Simulation summary

crystal  space group  method  single-crystal elastic constant C44 [GPa]  Poisson's ratio (Voigt–Reuss–Hill average)  longitudinal sound speed in the polycrystalline material [km/s]  aggregate shear-wave velocity V$_{S}$ [km/s]  elastic Debye temperature θ$_{D}$ [K]  expt.
NNb  I4$_{1}$md, #109  PET-OMat-S (machine-learned potential)  189.6  0.232  8.549  5.049  746.1  NNb (hexagonal epsilon-NNb, P63/mmc): Poisson's ratio = 0.272 (ceramic, 300 K, ultrasonic interferometry), longitudinal speed of sound = 8.77 km/s (ceramic, 300 K, ultrasonic interferometry), transverse speed of sound = 4.91 km/s (ceramic, 300 K, ultrasonic interferometry), Debye temperature = 738 K (ceramic, 300 K, from elastic constants, ultrasonic interferometry)